Calculated properties

BC8 Si by DFT-LDA => volume 18 Å³/atom; vs measured: volume 18.26 Å³/atom (diffraction)
InGaPSb (R3m), +1.5% uniaxial strain along [11-20] by GGA-PBEsol => volume 27 Å³/atom
ordered GeS0.25Se0.75 (Pm, monoclinic) by DFT-LDA => volume 21 Å³/atom
W2MoSi6 (C222, orthorhombic), -0.5% biaxial strain in the (001) plane by r2SCAN meta-GGA => volume 13 Å³/atom